Simulation summary

| Compound | Symmetry | System | Functional | Remark | Result | measured |
|---|---|---|---|---|---|---|
| La₃Cu₃Sb₄ | I-43d, No. 220 | Hᵢ | a hydrogen-like model (on r²SCAN's band mass) | a hydrogen-like estimate | defect's donor level, below the conduction-band bottom 0.01 eV; defect's deepest level, from the nearer band edge 0.01 eV | - |
| Y₂MgGeO₆ | P2₁/c, No. 14 | - | HSE | - | volume 10.9 Å³/atom | - |
| Ag2MoO4 | Fddd | (001) surface | r²SCAN | - | surface energy 0.26 J/m2 | - |
| BaNi₇Al₈ | R3m, No. 160 | NM calculation | r²SCAN | - | volume 14.8 Å³/atom | - |
| SrSiO3 | P-1 | - | r²SCAN | - | shear modulus 39 GPa; Young's modulus 102 GPa | - |
| Rb2CdO2 | P21/c | - | r²SCAN | - | net moment 0.00 μB/atom | - |
| CdSnF₆ | P4₂/n, No. 86 | - | r²SCAN+rVV10 | - | volume 15.5 Å³/atom | CdSnF6 (R-3): volume 15.06 Å³/atom (diffraction) |
| YHf₃N₅ | Cmcm, No. 63 | - | HSE | - | theoretical least direct gap 1.51 eV; density 10.23 g/cm³; energy above competing phases -36 meV/atom | - |
| TbThPd | P4₂/mcm, No. 132 | - | r²SCAN | - | density 10.69 g/cm³; energy above competing phases 97 meV/atom; states at Fermi level 1.00 per eV per atom | - |
| BaYAgS₃ | Cmcm, No. 63 | - | HSE | - | theoretical least direct gap 2.81 eV | - |
| Zr₂Co | I4/mcm, No. 140 | - | r²SCAN | - | density 7.18 g/cm³; energy above competing phases 49 meV/atom; cohesive energy 5.52 eV/atom; states at Fermi level 0.84 per eV per atom | - |
| BaSrCeO4 | Pnma | (001) surface | r²SCAN | - | ionization energy 4.58 eV | - |